crystal & symmetry & system & theory & result & experimental value \\
\hline
LiBa$_{4}$CeCd$_{4}$P$_{7}$ & R3m, #160 & - & DFT-r2SCAN & cell volume per atom 26.4 A^3/atom & - \\
CsBa2GaTe4 & Pnma & - & r²SCAN+rVV10 & D$_{calc}$ 5.27 g/cc; ΔE vs. competing phases 70 meV per atom; cohesive energy per atom 3.72 eV per atom & - \\
Ni$_{3}$GeO$_{5}$ & C2/m, #12 & - & r²SCAN+U & maximum local magnetic moment 1.69 μB; magnetic polarization J 0.00 T; E(lowest non-FM order) − E(FM) -64.1 meV per magnetic atom & - \\
MnTiGeO5 & Pnnm & - & r²SCAN+U & lowest zone-centre optical mode frequency -80 1/cm & - \\
Ge3SbO8 & Immm & - & DFT-r2SCAN & ΔH$_{f}$ -1.57 eV per atom & - \\
ZrNbCN & P4/mmm & spin-orbit: if heavy & linear response in r²SCAN & electron-phonon coupling constant λ 1.01 & - \\
KTlIn$_{2}$TeSe$_{3}$ & P4/mbm, #127 & - & r²SCAN+rVV10 & cell volume per atom 29.2 A^3/atom & - \\
monoclinic MoO2 & P21/c & wavelength: 555, thickness: 200 & DFT-PBEsol & minimum plasma energy over polarizations 2.00 eV; ratio of the second-largest to the largest principal plasma energy 0.98; reflectance at 555 nm 22 %; LSPR quality factor −ε′/ε″ (λ = 555 nm) 0.00; CIE L* 56; a* (+ red, − green) 17 & - \\
Hf$_{3}$RhO (hafnium rhodium oxide) & Cmcm, #63 & (150) surface plane & DFT-PBEsol & surface formation energy 1.92 J m-2 & - \\
WFe$_{2}$B$_{2}$ (tungsten iron boride) & P4$_{2}$/mnm, #136 & - & DFT-r2SCAN & D$_{calc}$ 10.79 g/cc; ΔE vs. competing phases 118 meV per atom; cohesive energy per atom 6.13 eV per atom; N(E$_{F}$) 0.44 per eV per atom & - \\
K$_{7}$CaSc(CN$_{2}$)$_{6}$ & R3m, #160 & - & DFT-r2SCAN & magnetization M 0.00 μ_B/atom & - \\
Sc$_{4}$MgB$_{4}$N$_{3}$ & P$\bar{3}$m1, #164 & spin-orbit: if heavy & phonons alone in r²SCAN, at 300 K & electron-phonon resistivity ρ$_{e}$-ph at T = 300 K 25.89 μΩ-cm; r2SCAN electron mean free path at 300 K, including any spin-orbit correction 12.0 nm & - \\
Mo$_{4}$N$_{2}$H & P$\bar{3}$m1, #164 & (10$\bar{1}$1) surface plane & DFT-r2SCAN & work function 4.48 eV & - \\
NaTaO$_{2}$ (sodium tantalum oxide) & P6$_{3}$/mmc, #194 & temperature: 300 & DFT-r2SCAN & r2SCAN-BTE phonon thermal conductivity at 300 K, maximised over all directions 65.88 W/mK; isotopically pure average lattice thermal conductivity at 300 K (r2SCAN, BTE) 46.31 W/mK; four-phonon contribution to the total scattering rate of heat-carrying phonons at 300 K (BTE, r2SCAN) 5.0 %; phonon mean free path at which the normalized cumulative κ$_{L}$ reaches 0.5 (BTE with r2SCAN, T = 300 K) 70.2 nm; κ$_{lat}$ along the a axis at 300 K from the phonon Boltzmann equation in r2SCAN 65.88 W/mK; κ$_{ph}$(300 K) parallel to b from the Peierls–Boltzmann equation at the r²SCAN level 65.88 W/mK & - \\
monoclinic CuNb2O6 & P21/c & - & r²SCAN+U & cell volume per atom 11.4 A^3/atom & volume = 11.35 Å³/atom (diffraction) \\
rutile NbO$_{2}$ & - & - & r²SCAN, for the best-conducting or the mean polarisation & lowest plasmon energy for the most conductive or the average polarisation 2.94 eV & - \\